{"formula": "scheelite calcium tungstate", "lab value": "formation enthalpy = -1645.2 kJ/mol (scheelite, 298.15 K)", "xc": "HSE06, corrected for spin-orbit coupling", "formation energy [eV atom⁻¹]": -2.66}
{"formula": "Hg3AsS4Cl", "sg": "P6_3mc", "xc": "r²SCAN+D3", "volume [Å^3/atom]": 24.2}
{"formula": "CeIn3", "sg": "Pm-3m", "lab value": "a = 4.69 Å (single crystal, powder X-ray diffraction)", "xc": "revPBE", "lattice constant a [Å]": 4.759}
{"formula": "defect chalcopyrite HgGa2S4", "sg": "I-4", "case": "on the r2SCAN structure", "lab value": "smallest direct gap = 2.84 eV (thiogallate, 300 K, optical)", "xc": "G0W0@r²SCAN", "calculated minimum direct band gap [eV]": 2.99}
{"formula": "filled skutterudite LaFe4Sb12", "xc": "revPBE+D3", "C33 [GPa]": 228, "C44 [GPa]": 50.2, "C66 [GPa]": 50.2}
{"formula": "RbInS2", "sg": "C2/c", "xc": "LAK", "formation energy [eV atom⁻¹]": -1.25}
{"formula": "delafossite copper gallium oxide", "xc": "r²SCAN, harmonic", "highest vibrational frequency at Γ including longitudinal-transverse optical splitting [cm⁻¹]": 755}
{"formula": "orthorhombic YFeO3", "sg": "Pnma", "xc": "PBE+D3", "low-frequency dielectric constant": 50.9}
{"formula": "wurtzite-derived zinc silicon nitride", "xc": "BEEF-vdW", "formation energy [eV atom⁻¹]": -0.73}
{"formula": "AsSeI", "sg": "P21/c", "lab value": "volume = 30.09 Å³/atom (diffraction)", "xc": "optB88-vdW", "volume [Å^3/atom]": 30.5}
{"formula": "Zn3P2S8", "sg": "P-4n2", "lab value": "volume = 21.31 Å³/atom (diffraction)", "xc": "PBEsol", "volume [Å^3/atom]": 20.7}
{"formula": "erbium aluminum garnet", "sg": "Ia-3d", "lab value": "Debye temperature = 630 K", "xc": "vdW-DF3-opt2", "P-wave velocity [km/s]": 7.19, "transverse speed of sound [km/s]": 4.14, "Debye characteristic temperature [K]": 620}